When the (10-10) surface plane of Ge1 Ni2 Zn2 [#164] (3.4-Å-thick slab) is calculated with PBEsol+DMFT, the computed energy band gap is 0.0 eV.
When the (110) surface plane of half-Heusler DyPtSb (4.6-Å-thick slab) is calculated with PBEsol+SOC, the computed energy band gap is 0.0 eV.
We ran PBEsol on the (110) surface plane of Co1 Pd1 V2 [#123] (5.5-Å-thick slab) and found that its computed energy band gap is 0.0 eV.
We ran HSE12 on the (001) surface plane of Al2 Ge1 Mn1 [#63] (15.7-Å-thick slab) and found that its computed energy band gap is 0.0 eV.
When the (110) surface plane of Li1 O2 Rb1 Zn1 [#12] (12.7-Å-thick slab) is calculated with HSE03, the computed energy band gap is 2.7 eV.
We ran HSE06 on the (100) surface plane of Ca1 Hf1 O8 V2 [#119] (3.5-Å-thick slab) and found that its computed energy band gap is 4.4 eV.
When ZnGeN2 (Pna21) is measured, the band gap is 3.2 eV. When chalcopyrite zinc germanium nitride is calculated with GLLB-SC, the computed energy band gap is 2.8 eV.
Experimentally, LiAlSe2 (Pna21) has a band gap of 3.6 eV (powder, optical band gap). We ran PBEsol on LiAlSe2 [I-42d] and found that its computed energy band gap is 2.9 eV.